Simulation summary

compound; space group; system; method; remark; work function [eV]; measured
intermetallic NbW4Mo; Amm2, No. 38; (110) surface plane, 7.8 Å thin film; r²SCAN; -; 4.22; -
intermetallic SrCa5Zn4; P4/mmm, No. 123; (110) surface plane, 10.4 Å thin film; HSE; -; 2.96; -
copper tin bromide Cu2SnBr6; R-3, No. 148; two-dimensional (2D) nanosheet, layer count 3; rVV10; -; 6.04; -
La3Au4Sn2; C2/m; (010) surface, 4.7 Å film; HSE; -; 4.00; -
intermetallic Pd2NiSn4; R-3m, No. 166; (10-11) surface plane, 10.8 Å thin film; TM; -; 4.39; -
intermetallic V2Mo2Al3; R-3m, No. 166; (0001) surface plane, 6.1 Å thin film; r²SCAN; -; 4.34; -
9R metallic lithium; R-3m, No. 166; (0001) surface plane, 5.0 Å thin film; r²SCAN+D4; doubtful; 3.46; Li (Im-3m): work function = 2.93 eV
PuNiC2; Amm2; (010) surface, 9.0 Å film; PBEsol+SOC; -; 3.91; -
Sn2Ge2S3Se5; -; Ga substituting for Ge (next to 2 S and 4 Se) in a sheet, 1 in 4; rev-vdW-DF2; doubtful; 6.30; -
Ag4SiSe4; Cm, No. 8; (010) surface plane, 13.2 Å thin film; GGA-PBEsol; -; 5.38; -
CeH2P2O6; -; Ta substituting for Ce in a sheet, 1 in 4; r²SCAN; -; 5.15; -
intermetallic YAu; -; film with its surfaces parallel to the (100) planes, about 11 Å thick, with silver in place of the outermost gold; GGA-PBEsol; -; 3.38; -
Fe3Al; -; (10-10) film, about 9 Å thick ({10-10} on the underlying hexagonal axes); GGA-PBEsol; -; 4.65; -
intermetallic Ti4Al5; I4/mmm, No. 139; (110) surface plane, 12.2 Å thin film; HSE; -; 4.48; -
intermetallic Pt6Cu5Al; Cmmm, No. 65; (010) surface plane, 5.9 Å thin film; r²SCAN; -; 5.13; -
cobalt monoxide; P63mc, No. 186; (10-10) surface plane, 7.0 Å thin film; r²SCAN; not the ground state; 5.79; CoO (Fm-3m): work function = 4.6 eV (photoemission spectroscopy)